When half-Heusler FeTaSb (F-43m) (+2.4% (111) biaxial strain) is calculated with PET-OMat-S (machine-learned potential), the volume is 18.0 Å^3/atom.
We ran DFT (PBEsol) on ilmenite-type zinc metagermanate and found that its volume is 9.9 Å^3/atom.
When SnAu2Cu2Sc (Imm2) is calculated with PET-MAD-S 1.6 (machine-learned potential), the volume is 17.1 Å^3/atom.
When Cd3MgS4 (C2/m) is calculated with SevenNet-l3i5 (machine-learned potential), the volume is 20.2 Å^3/atom.
We ran DFT (LDA) on Zn4MgO5 (I-4m2) and found that its volume is 11.4 Å^3/atom.
We ran DFT (r2SCAN) on Hg2Cd2STe3 (R3m) and found that its volume is 32.9 Å^3/atom.
We ran DFT (r2SCAN) on Ag4Si (Im-3m) and found that its volume is 20.0 Å^3/atom.
When Zr2Ta3TiN6 (R32) is calculated with r2SCAN+SOC, the volume is 10.9 Å^3/atom.
When 3R-silver aluminium oxide is calculated with SCAN+rVV10, the volume is 10.9 Å^3/atom. In the lab, AgAlO2 (P63/mmc) shows a volume of 11.09 Å³/atom (diffraction).
When Nb5Zn (P-62m) is calculated with DFT (PBEsol), the volume is 17.3 Å^3/atom.
We ran DFT (r2SCAN) on KFrI2 (R-3m) and found that its volume is 52.9 Å^3/atom.
We ran DFT (PBEsol) on AgAl3 (P2/c) and found that its volume is 16.3 Å^3/atom.
When Zn3HgMg2Se6 (P3m1) is calculated with DFT (PBEsol), the volume is 24.6 Å^3/atom.
We ran rev-vdW-DF2 on ZnCu3Sc2Mg2 (P-4m2) and found that its volume is 16.4 Å^3/atom.
When SnZrS3Se (C2/m) is calculated with hybrid DFT (HSE06), the volume is 24.6 Å^3/atom.
We ran DFT (r2SCAN) on gold (+0.75% uniaxial strain parallel to [111]) (remark: doubtful: the k-mesh, or the interpolation on it, may be too coarse) and found that its volume is 17.5 Å^3/atom. As measured, unstrained Au (Fm-3m) has a volume of 16.96 Å³/atom (diffraction).
We ran PET-OMat-S (machine-learned potential) on WSc (P4/nmm) and found that its volume is 19.9 Å^3/atom.
When WMoVS4 (Cm) is calculated with DFT (PBEsol) (remark: not the ground state), the volume is 15.3 Å^3/atom.
When Co2FeSi (Fm-3m) (-2.4% uniaxial strain along [001]) is calculated with hybrid DFT (HSE06), the volume is 11.0 Å^3/atom.
When ZnPt2Zr (Fm-3m) is calculated with SOGGA, the volume is 16.1 Å^3/atom.
When Ga3NPSb (P3m1) (at p = 4 GPa) is calculated with mBEEF, the volume is 18.8 Å^3/atom.
We ran DFT (r2SCAN) on Hg4SSe3 (Pm) and found that its volume is 28.7 Å^3/atom.
When Sn2Cr (P6222) is calculated with hybrid DFT (HSE06) (remark: not the ground state), the volume is 23.1 Å^3/atom. Measurements on Sn2Cr (Fddd) find a volume of 19.68 Å³/atom (diffraction).
We ran DFT (LDA) on CuPt (Pm-3m) and found that its volume is 12.8 Å^3/atom.
We ran r2SCAN+rVV10 on SnSeS (P2/m) and found that its volume is 25.1 Å^3/atom.
When Hg2MgSTe2 (P3m1) is calculated with PET-OMat-S (machine-learned potential), the volume is 32.1 Å^3/atom.
When MnNi5 (Cmmm) is calculated with DFT (r2SCAN), the volume is 11.0 Å^3/atom.
We ran vdW-DF3-opt2 on Ag3Au (I4/mmm) (-3% (001) biaxial strain) and found that its volume is 16.9 Å^3/atom.
We ran r2SCAN+rVV10 on BaSrGe4P4 (P2/m) and found that its volume is 22.6 Å^3/atom.
We ran hybrid DFT (HSE06) on rock-salt InN (Fm-3m) (+3% uniaxial strain along [110]) and found that its volume is 12.7 Å^3/atom. In experiments on unstrained InN (P63mc), the volume is 15.39 Å³/atom (diffraction).
We ran rigid-ion Morse (force field) on distrontium stannate (Cmce) (-2% (100) biaxial strain) (remark: doubtful) and found that its volume is 14.6 Å^3/atom.
We ran DFT (LDA) on AsSeCl (P3m1) (+1.5% (0001) biaxial strain) and found that its volume is 22.9 Å^3/atom.